Formula; Symmetry; System; Functional; Volume [Å³/atom]; experiment
V3Ge2; P4/mbm; no spin; r2SCAN meta-GGA; 13.9; -
Sr2Mg3O5 (strontium magnesium oxide); #63; -; r2SCAN meta-GGA; 13.6; -
CdI2O; #143; -; r2SCAN+rVV10; 30.6; -
Mn2FeN2; I4/mmm; -; r2SCAN meta-GGA; 10.3; -
Cu2Mo2O5; P21/c; -; r2SCAN meta-GGA; 11.4; -
MgAl3O (magnesium aluminum oxide); #123; -; r2SCAN meta-GGA; 14.4; -
AgScMoO5 (silver scandium molybdenum oxide); #29; -; r2SCAN meta-GGA; 12.7; -
BeSnP2 (beryllium tin phosphide); #122; -; r2SCAN meta-GGA; 19.9; -
Sr3ScInSb4 (strontium scandium indium antimonide); #31; -; r2SCAN meta-GGA; 35.0; -
Sc2Ge5; Cmcm; -; r2SCAN meta-GGA; 20.1; -
ClK23O36Zr12; #1; -; HSE06 hybrid DFT; 18.1; -
YCoTiI7 (yttrium cobalt titanium iodide); #2; -; r2SCAN+U+rVV10; 37.8; -
MnFe4Ga intermetallic; #65; -; DFT (PBEsol); 10.9; -
InTiIrO5; Pna21; -; r2SCAN+U; 10.8; -
beryllium silicon nitride (BeSiN2); #156; -; r2SCAN meta-GGA; 7.5; BeSiN2 (Pna21): volume = 8.36 Å³/atom (diffraction)
Mn6Fe17O32 (manganese iron oxide); #10; -; r2SCAN+U; 11.0; -
Ge2Sc2Te5; #12; -; r2SCAN+rVV10; 28.9; -
NiO6SiW; #33; -; r2SCAN+U; 11.0; -
Se3Si2; #147; -; r2SCAN+rVV10; 29.1; -
BCoO6W; #11; -; r2SCAN+U; 14.1; -
B20 nickel monosilicide; -; spin-restricted; r2SCAN meta-GGA; 11.1; NiSi (Pnma): volume = 12.09 Å³/atom (diffraction)
Bi2IrTe5 (bismuth iridium telluride); #11; -; r2SCAN+rVV10; 32.8; -
YNiNbO5 (yttrium nickel niobium oxide); #2; -; r2SCAN+U; 11.8; -
Hf3MoAs6 (hafnium molybdenum arsenide); #26; -; r2SCAN+rVV10; 18.1; -
CoTi2O4 (cobalt titanium oxide); #88; -; r2SCAN+U; 11.2; -
Na2VMnH6; P4/mnc; -; r2SCAN+rVV10; 10.1; -
scandium monosilicide (ScSi); #71; -; r2SCAN meta-GGA; 18.8; -
Al5C4 (aluminum carbide); #160; spin-restricted; r2SCAN meta-GGA; 11.7; -
AlSn2Se5F; P2/m; -; r2SCAN+rVV10; 24.2; -
Mn2AlGe2 (manganese aluminum germanide); #65; -; r2SCAN meta-GGA; 16.9; -
Ac2Co3O9 (actinium cobalt oxide); #197; -; r2SCAN meta-GGA; 12.6; -
MnFeHfN3; P63mc; -; r2SCAN meta-GGA; 11.8; -